Simulation summary

Q: What does r2SCAN meta-GGA give for ZrCo2NiSi5 [P3m1]?
A: The ΔHf is -0.44 eV/atom.

Q: What does WC give for BaBiN3 [No. 221] (in the unit cell of BaBiO3)?
A: The DOS near EF (about ±0.2 eV) is 1.126 states/eV per atom.

Q: What does DFT-LDA give for Cu3Au-type TiPt3 (-0.5% strain applied along the [001] axis) (remark: doubtful)?
A: The DOS near EF (about ±0.2 eV) is 0.483 states/eV per atom.

Task: estimate the SCAN+rVV10 result for Ni3Sb4 [C2/m] (at 7.5 GPa).
Answer: DOS near EF (about ±0.2 eV) 0.440 states/eV per atom

Task: estimate the DFT (PBEsol) result for In6AsN5 [No. 157].
Answer: calculated bandgap energy 0.00 eV

Q: What does HSE06 hybrid DFT give for Y5AgIn4 [No. 123] (remark: doubtful: it includes the strain energy of another functional's geometry)?
A: The ΔHf is -0.57 eV/atom.

Q: What does HSE06 hybrid DFT give for ScTiHf2Pd12 [No. 139] (-1% strain applied along the [100] axis)?
A: The DOS near EF (about ±0.4 eV) is 0.088 states/eV per atom.

Task: estimate the PBEsol+DMFT result for Mn3Si [Pm-3n].
Answer: calculated bandgap energy 0.00 eV
Experiment gives Mn3Si (Fm-3m) a band gap of 0 eV (a metal, no gap).

Task: estimate the r2SCAN meta-GGA result for SnSi6C3Ge4 [No. 8] (-1.5% strain applied along the [100] axis).
Answer: DOS near EF (about ±0.4 eV) 0.156 states/eV per atom

Q: What does SG4 give for 87R-SiC [R3m]?
A: The calculated minimum direct energy gap is 2.907 eV.
Measurements on SiC (3C, F-43m) find a smallest direct gap of 6.0 eV (298 K).

Task: estimate the WC result for Sc3Ir4Zn [No. 166].
Answer: DOS near EF (about ±0.2 eV) 0.366 states/eV per atom

Task: estimate the DFT (PBEsol) result for Pb3SnTe3S [Cm].
Answer: volume per atom 30.8 Å^3/atom